According to PBEsol, a film, in (001) orientation, of CaPtH4 (thickness: approx. 10 Å, indexing: ordered cell) has an ionization energy of 6.07 eV.

According to HSE06, a (10-11) slab of strontium oxide (SrO) (P63/mmc, no. 194) (9.0 Å thick film) has an ionization energy of 5.25 eV.

At the PBEsol level, a (010) slab of ScBiSe3 (P21/m, no. 11) (5.9 Å thick film) shows an ionization energy of 4.90 eV.

At the TASK level, a (010) slab of AuGaSe2 (Pna21, no. 33) (8.5 Å thick film) shows an ionization energy of 5.76 eV.

At the HISS level, a (010) slab of ordered MgGe0.5Si0.5O3 (P21/c, no. 14) (10.1 Å thick film) shows an ionization energy of 8.05 eV.

According to rVV10, a sheet of SnPt3S8 (P2/m) (2 layers) has an ionization energy of 6.08 eV.

At the TASK level, a (100) slab of MgH2OCl2 (Pnma, no. 62) (8.8 Å thick film) shows an ionization energy of 7.81 eV.

At the HSE06 level, a (001) slab of ullmannite-type IrSbSe (12.4 Å thick film) shows an ionization energy of 5.29 eV.

At the HSE06 level, a (100) slab of ZrMoO4 (Cmmm, no. 65) (13.4 Å thick film) shows an ionization energy of 5.32 eV.

According to HLE17, a (010) slab of CaAs2 (P21/m, no. 11) (5.7 Å thick film) has an ionization energy of 4.65 eV.

According to HSE06, a (100) slab of FrRb4H5 (Immm, no. 71) (4.2 Å thick film) has an ionization energy of 3.80 eV.

When Cu2SnS3 (Cc) is measured, the ionisation energy is 5.18 eV (powder, photoemission yield spectroscopy). According to PBEsol, the (100) surface of Cu2SnS3 (Cmc21) (5.7 Å film) has an ionization energy of 5.42 eV.

According to r2SCAN, a (100) slab of Rb2PdSSe (Cmc21, no. 36) (3.7 Å thick film) has an ionization energy of 3.04 eV.

At the r2SCAN level, a (100) slab of CaCu2GeS4 (I-42m, no. 121) (5.8 Å thick film) shows an ionization energy of 5.06 eV.

At the HISS level, the (001) surface of Ba2SnTe3 (C2/c) (13.6 Å film) shows an ionization energy of 4.38 eV.

Experiment gives SnS2 (P-3m1) an ionisation energy of 6.44 eV (single crystal, 300 K, slight surface contamination, possible band bending, XPS). According to r2SCAN+rVV10, a 2D sheet of tin disulfide (SnS2) (R-3m, no. 166) (1 layer thick) has an ionization energy of 7.10 eV.